First-principles data

orthorhombic TiGeSi (Fdd2, orthorhombic) by GGA-PBE → formation energy -0.46 eV/atom
monoclinic BaZrSb$_{6}$ (C2/m, monoclinic), (001) biaxial strain, ε = -2.4% by GGA-PBE → V/N 31.7 Å³ per atom
monoclinic Ta$_{2}$MoVC$_{4}$ (C2/m, monoclinic) by r²SCAN → formation energy -0.48 eV/atom
monoclinic BaZrAl$_{8}$ (C2/m, monoclinic) by LDA → density of electronic states g(E) within roughly 0.2 eV on either side of the Fermi level 0.388 states/eV per atom
BaMnPbSb (Imm2), on the lattice of BaMnPbBi by GGA-PBE → net magnetization 0.01 μB per atom
monoclinic GaB$_{3}$N$_{2}$As$_{2}$ (Cm, monoclinic) by GFN1-xTB (tight binding) → density of electronic states g(E) within roughly 0.2 eV on either side of the Fermi level 0.157 states/eV per atom
WC-type molybdenum mononitride (P$\bar{6}$m2, hexagonal), +2% [1$\bar{1}$00] uniaxial strain, lateral dimensions fixed by GGA-PBEsol → mean nearest-neighbor separation 2.175 Å, smallest first-neighbour distance of molybdenum 2.175 Å, first-shell Mo bond distance (max.) 2.190 Å
ZrNb3WC5 (R3m) by PET-MAD-S 1.6 (machine-learned potential) → lowest optical phonon frequency at Γ (imaginary shown as negative) 75.15 cm^-1
Sr2ScReO6 (Fm-3m), +1.5% biaxial strain in the (001) plane by GGA-PBEsol (remark: doubtful) → spin polarisation in the vicinity of the Fermi level 24.30 %, largest on-site spin moment 0.485 Bohr magnetons
Ga2PN (P-4m2) by PET-MAD-S 1.6+D3(BJ) (machine-learned potential) → V/N 15.2 Å³ per atom
B1 lithium chloride by HSE06@PBE → calculated VBM–CBM gap 7.80 eV [observed: band gap = 9.4 eV (rock salt, mostly low-temperature values)]
α-CaAlF5 (C2/c) by GLLB-SC → conduction-band effective mass 0.64 m_e
trigonal Hg$_{2}$Cd$_{2}$S$_{3}$Se (P3m1, trigonal) by Stillinger-Weber (force field) → lowest optical phonon frequency at Γ (imaginary shown as negative) 43.04 cm^-1
cubic Pt$_{4}$C (Pm$\bar{3}$m, cubic) by r²SCAN → Fermi-level density of states 0.939 states/eV per atom
rhombohedral zinc metastannate (R32, rhombohedral) by SevenNet-l3i5 (machine-learned potential) (remark: without LO-TO splitting) → top zone-centre optical mode 621 cm^-1
hexagonal ordered Ta$_{0.4}$Nb$_{0.6}$N (P$\bar{6}$m2, hexagonal), (0001) biaxial strain, ε = -0.75% by r²SCAN → V/N 10.7 Å³ per atom
TaWS3Se (P3m1) by PBE+D3(BJ) → a 3.256 Å, unit-cell parameter c 12.23 Å, ρ 7.983 g/cm3, mean nearest-neighbor separation 2.458 Å, smallest first-neighbour distance of tantalum 2.442 Å, first-shell Ta bond distance (max.) 2.576 Å
monoclinic LaTi$_{2}$SbO$_{6}$ (Cm, monoclinic) by MACE-MPA-0 (machine-learned potential) → formation energy -2.76 eV/atom
monoclinic ordered NiSi$_{0.25}$Ge$_{0.75}$ (Pm, monoclinic), (100) biaxial strain, ε = +3% by GGA-PBE → density of electronic states g(E) within roughly 0.2 eV on either side of the Fermi level 0.346 states/eV per atom, half-trace of the in-plane stress tensor (compression negative) 4.059 GPa
hexagonal YPt$_{5}$ (P6/mmm, hexagonal), cell parameters taken from YRh$_{5}$ by WC (remark: doubtful) → density of electronic states g(E) within roughly 0.2 eV on either side of the Fermi level 0.575 states/eV per atom
orthorhombic IrPS (Pmn2$_{1}$, orthorhombic) by BLYP → calculated VBM–CBM gap 1.34 eV
alpha-silicon nitride by SevenNet-0 (machine-learned potential) → V/N 10.7 Å³ per atom [observed: volume = 10.49 Å³/atom (diffraction)]
orthorhombic InGaNAs (I2$_{1}$2$_{1}$2$_{1}$, orthorhombic) by PBE+D3(BJ) → lowest optical phonon frequency at Γ (imaginary shown as negative) 73.99 cm^-1
tetragonal ordered Hf$_{0.5}$Zr$_{0.5}$S$_{2}$ (P$\bar{4}$m2, tetragonal) by GGA-PBE → formation energy -1.49 eV/atom